DFT results

We ran r²SCAN+D3(BJ) on In2AsP in Cm, No. 8 and found that its alloy formation enthalpy from the P63mc parent compounds InP and InAs is 5.494 meV atom⁻¹. We ran HSE06 on SnSi2Ge3 in Cm (+2% biaxial strain in the (001) plane) and found that its computed smallest valence-to-conduction band gap at the same k-point is 1.032 eV, its energy relative to the unstrained structure is 8.820 meV atom⁻¹ and its avg. in-plane stress (+ = tension) is 2.908 GPa. We ran r²SCAN+SOC on cubic BaFeO3 and found that its magnetic moment per atom is 0.8 μB/atom. In experiments on BaFeO3 (Pm-3m), the saturation moment per atom is 0.7 μB (cubic perovskite, powder, in a saturating field, magnetisation). When Ga6AlAsSb6 in Imm2, No. 44 (under uniaxial strain of -1% in the [100] direction) is calculated with SG4, the computed bandgap energy is 0.2 eV. When CsZn4P2As in P4/mmm, No. 123 is calculated with PET-MAD-S 1.6 (machine-learned potential) (remark: without LO-TO splitting), the highest optical phonon frequency at Γ is 312 cm⁻¹. We ran HSE06 on YTi2Fe3 in P4/mmm and found that its density of states N(E) averaged over approximately EF ± 0.2 eV is 0.245 states/eV per atom, its arithmetic mean of the Voigt and Reuss shear moduli is 103.5 GPa, its Hill-averaged Young's modulus is 255.3 GPa, its elastic stiffness constant C11 is 332.7 GPa, its elastic stiffness constant C12 is 73.79 GPa and its elastic stiffness constant C13 is 72.50 GPa. When Ti2BP in P63/mmc, No. 194 is calculated with PBEsol, the V/N is 13 Å3/atom. We ran PBEsol on cubic ZrO2 in Fm-3m, No. 225 and found that its computed bandgap energy is 3.3 eV. When it is measured, the band gap is 5.8 eV (cubic fluorite, indirect). When NbAgIn2 in P4/mmm, No. 123 is calculated with MACE-MPA-0 (machine-learned potential), the elastic stiffness constant C44 is 68.25 GPa, the polycrystalline Poisson's ratio ν (Hill average) is 0.311, the longitudinal acoustic velocity (polycrystalline average) is 4.125 km/s, the aggregate shear-wave velocity VS is 2.160 km/s and the Debye temperature from elastic constants is 266.6 K. When Al8P5Sb3 in Pm (+0.75% biaxial strain in the (010) plane) is calculated with B1WC, the computed smallest valence-to-conduction band gap at the same k-point is 1.227 eV. When Pb2SnCdSe4 in Pm is calculated with PBEsol, the computed bandgap energy is 0.8 eV. We ran PET-OMat-S (machine-learned potential) on Cs3RbTe2 in P-4m2, No. 115 ((001) in-plane biaxial strain of +1.5%, no out-of-plane cell relaxation) and found that its minimum optical phonon frequency ω_min at the Γ point (imaginary modes negative) is 31.24 cm⁻¹. When Be2SnSiAs4 in I-4, No. 82 ((110) biaxial strain, ε = +1.6%) is calculated with r²SCAN, the V/N is 21 Å3/atom. When In5P3S3 in Pmm2 is calculated with MS1, the formation energy from the elements is -0.4 eV/atom. We ran r²SCAN on VNi5 in F-43m, No. 216 and found that its formation energy from the elements is 0.0 eV/atom. When Ni3PdZn8 in Pm-3m, No. 221 is calculated with PBEsol (remark: without LO-TO splitting), the highest optical phonon frequency at Γ is 242 cm⁻¹. When Ta3NbCo2 in Fmm2 is calculated with MS0, the formation energy from the elements is -0.2 eV/atom. We ran r²SCAN on Ta4Mo in R-3m, No. 166 (under uniaxial strain of +2.25% in the [11-20] direction) and found that its average transverse strain is -0.757 %. We ran HSEsol on YMnIr2Al in I-4m2, No. 119 (remark: not the ground state) and found that its V/N is 18 Å3/atom. When HfCoNiSi2 in I-4m2, No. 119 is calculated with rVV10, the computed bandgap energy is 0.0 eV. We ran HSE06 on K2NiF4-type Ca2SiO4 ([001]–[100] shear strain: +4.5%) and found that its computed smallest valence-to-conduction band gap at the same k-point is 6.945 eV, its energy relative to the unstrained structure is 7.444 meV atom⁻¹ and its shear stress is 5.002 GPa. We ran r²SCAN on Pd in Fm-3m, No. 225 and found that its electrical resistivity at 300 K is 10 μΩ-cm. In the lab, it shows a resistivity of 10.8 μΩ cm (bulk value). We ran SG4 on Mg5PdZn in P4/mmm, No. 123 and found that its B0 is 52 GPa. We ran TM on Ra4As3PH4 in R3m and found that its V/N is 27 Å3/atom.